Simulation summary

r²SCAN+rVV10 predicts that wurtzite BP has a calculated direct band gap of 2.89 eV. In the lab, BP (F-43m) shows a smallest direct gap of 4.25 eV (film, photo- and electroreflectance).
r²SCAN+U gives monoclinic Ag2 Ge1 Ni1 O4 (No. 10) (temperature: 300) a four-phonon scattering fraction for heat-carrying modes at room temperature from the Boltzmann transport equation with r2SCAN+U of 15.8 % and a phonon mean free path at 50% cumulative lattice thermal conductivity at room temperature (BTE, r2SCAN+U) of 52.5 nm.
r²SCAN predicts that triclinic Hf1 Mo6 S8 (No. 2) has a V/N of 19.1 Å3/atom.
r²SCAN+rVV10 predicts that trigonal Al1 S1 Si8 (No. 164) (temperature: 300) has a r2SCAN BTE lattice thermal conductivity along c at room temperature of 4.13 W/mK.
r²SCAN+rVV10 predicts that Sr7LaBi6Br2 (Fm-3m) has a V/N of 37.3 Å3/atom.
Boltzmann equation in r²SCAN+rVV10 gives orthorhombic As2 Cs5 P1 Sn1 (No. 62) a coherence fraction κC/(κP + κC) at room temperature from r2SCAN BTE calculations of 47.97 %, a highest-to-lowest directional ratio of lattice thermal conductivity κl at room temperature obtained by solving the BTE with r2SCAN force constants of 1.34, a worst-direction phonon thermal conductivity kph at room temperature (Boltzmann transport, r2SCAN) of 0.24 W/mK, an average phonon linewidth-to-frequency ratio at room temperature from the Boltzmann transport equation with r2SCAN of 6.40 % and a direction-averaged lattice thermal conductivity κL at room temperature from dispersion-corrected r2SCAN of 0.28 W/mK.
Boltzmann equation in r²SCAN predicts that 3R-CuAlO2 (temperature: 300, grain: 20) has an average κL at room temperature (BTE, r2SCAN) of 62.09 W/mK, a worst-direction phonon thermal conductivity kph at room temperature (Boltzmann transport, r2SCAN) of 56.17 W/mK, an average phonon linewidth-to-frequency ratio at room temperature from the Boltzmann transport equation with r2SCAN of 2.01 %, a coherence fraction κC/(κP + κC) at room temperature from r2SCAN BTE calculations of 0.25 % and a r2SCAN orientationally averaged lattice thermal conductivity κ_lat for 20 nm grains at room temperature of 16.5 W/mK. Experiment gives CuAlO2 (R-3m) a thermal conductivity of 3.5 W/(m K) (delafossite, 298 K).
r²SCAN+U predicts that orthorhombic Ge1 O4 Ti1 (No. 65) has a density of 5.16 g cm⁻³ and an energy above the lowest-energy combination of other phases of 13 meV/atom.
r²SCAN+DMFT at 600 K with no U on the anions gives rhombohedral As1 Ge2 Mg1 Ni9 O16 (No. 166) (double counting: following, bands: r2scan, kelvin: 600, wavelength: 5000) an energy gap of the paramagnetic phase in the DMFT optical-response calculation of 0.0 eV, a DMFT reflectance at 5000 nm of 89 %, a DMFT absorption coefficient at 5000 nm of 18.6 per μm, a DMFT optical spectral weight below 0.5 eV relative to band theory of 22 %, a solar absorptance αs of the smooth metallic surface (DMFT) of 86 % and a visible light transmittance of a 10 nm metal film (DMFT) of 94 %.
r²SCAN gives orthorhombic Al2 Mg1 Sb2 Te2 Zn1 (No. 31) a formation energy from the elements of -0.53 eV/atom.
r²SCAN gives hexagonal Bi1 S6 Ta3 (No. 182) a modulus of rigidity (G) of 44 GPa and an elastic modulus (E) of 109 GPa.
r²SCAN+U gives Gd3BiTi4O14 (P21) a density of 6.82 g cm⁻³ and an energy above the lowest-energy combination of other phases of -2 meV/atom.
r²SCAN gives Al3Si9O3N13 (P63/m) a modulus of rigidity (G) of 105 GPa and an elastic modulus (E) of 272 GPa.
GGA-PBEsol gives cubic Ag1 Mg3 (No. 221) a V/N of 19.5 Å3/atom.
a learned potential, on a structure that the potential relaxed and DFT didn't gives cubic Cl1 S3 Sc3 (No. 214) a volume after relaxation with a machine-learning interatomic potential instead of DFT of 20.54 Å3/atom, a MLFF formation energy E_form of the MLFF-optimised structure without DFT re-optimisation of -1.925 eV/atom and a MLIP energy above competing phases (MLIP-relaxed structure, no DFT relaxation) of 284 meV/atom.
HSE06 gives hexagonal In5 S6 Sc1 Se3 (No. 185) (carriers: electrons) a me* (HSE06, lightest direction) of 0.33 m₀, a me* (HSE06, heaviest direction) of 2.01 m₀, an assured HSE06 electron DOS effective mass of 1.47 m₀, an electron Fermi-surface complexity factor calculated with the HSE06 hybrid functional of 5.8, an assured electron Fermi-surface complexity factor Nv*K* at the HSE06 level of 5.8 and a minimum vertical separation between the two lowest conduction bands near the CBM (HSE06) of 0.00 eV.
DD-RSH-CAM predicts that monoclinic C2H4B7N7 (No. 6) has a calculated Eg^dir − Eg (DD-RSH-CAM) of 0.29 eV.
r²SCAN predicts that the (100) facet of orthorhombic Al2 Bi1 O6 Y1 (No. 26) has a valence band maximum below the vacuum level of 5.03 eV.
Boltzmann equation in r²SCAN+U gives Cu2Ge3O8 (C2/m) a relative contribution of phonon coherences to the lattice thermal conductivity at room temperature (BTE, r2SCAN+U) of 3.72 % and an average frequency-normalised phonon broadening at room temperature from r2SCAN+U Boltzmann transport calculations of 1.82 %.
r²SCAN gives hexagonal Na1 S2 Se1 Y2 (No. 194) a calculated band gap of 0.00 eV.
r²SCAN predicts that hexagonal Os1 Re3 Tm2 (No. 194) (remark: 4f moments left out) has a net spin moment of 0.00 μB/atom.
r²SCAN gives orthorhombic Ba1 Fe1 N3 (No. 38) a density of 4.58 g cm⁻³, an energy above the lowest-energy combination of other phases of 272 meV/atom and an E_coh per atom of 4.48 eV/atom.
r²SCAN predicts that B2 ScCu (No. 221) has a B0 of 96 GPa.
r²SCAN predicts that Lu3O4F (C2/m) has a modulus of rigidity (G) of 66 GPa and an elastic modulus (E) of 173 GPa.